First-principles data

Within GGA-PBEsol, barium copper sulfide fluoride (P4/nmm, No. 129) is found to have a calculated least direct gap of 1.49 eV. Experimentally, it has a band gap of 3.2 eV (298 K, bulk sample, undoped).
Within r2SCANh, ZnHoCsTe3 (Cmcm, No. 63) (remark: 4f levels left out) is found to have a calculated band gap of 2.28 eV. Experimentally, it has a band gap of 2.12 eV (orthorhombic, approximate).
Within HSEsol, CoLuC2 (Amm2, No. 38) is found to have a Debye temperature of 508 K. In the lab, it shows a Debye temperature of 444 K (orthorhombic CeNiC2-type, calorimetric, low temperature specific heat).
zinc-blende AlAs (F-43m) was studied in GGA-PBE, where its formation energy equals -0.49 eV/atom. In the lab, it shows a formation enthalpy of -27.8 kcal/mol (298 K).
B2 RuSc was studied in r2SCAN+D3, where its formation energy equals -0.58 eV/atom. Experimentally, it has a formation enthalpy of -89 kJ/mol (give or take 0.023, by direct synthesis calorimetry).
caesium dihydrogen phosphate (P2_1/m, No. 11) was studied in LAK, where its isotropic shear modulus equals 10.8 GPa, its isotropic Young's modulus equals 28.5 GPa, its isotropic Poisson's ratio equals 0.324, its elastic constant C11 equals 83.1 GPa, its elastic constant C12 equals 18.7 GPa and its elastic constant C13 equals 11.7 GPa.
zinc hexathiohypodiphosphate (C2/m, No. 12) was studied in r2SCAN+D3, where its formation energy equals -0.53 eV/atom.
GdCd4O10B3 (Cm, No. 8) was studied in PBE+D3 (remark: in its own antiferromagnetic order), where its magnetic moment equals 0.00 μB/atom.
hcp Sc (P63/mmc) was studied in HSE, where its bulk modulus equals 60 GPa. In experiments on it, the bulk modulus is 56.7 GPa (α, hcp, 300 K).
Tl2Te3 (Cc) was studied in HSE06, corrected for spin-orbit coupling, where its calculated band gap equals 0.71 eV. In the lab, Tl2Te3 (C2/c) shows a band gap of 0.68 eV.
Within r2SCAN0, diiridium trisulfide (Pbcn, No. 60) is found to have a calculated band gap of 2.67 eV.
trirhenium nonachloride (R-3m, No. 166) was studied in LDA, where its lattice constant a equals 9.993 Å and its lattice constant c equals 20.378 Å. In the lab, ReCl3 (R-3m) shows a = 10.27, c = 20.37 Å.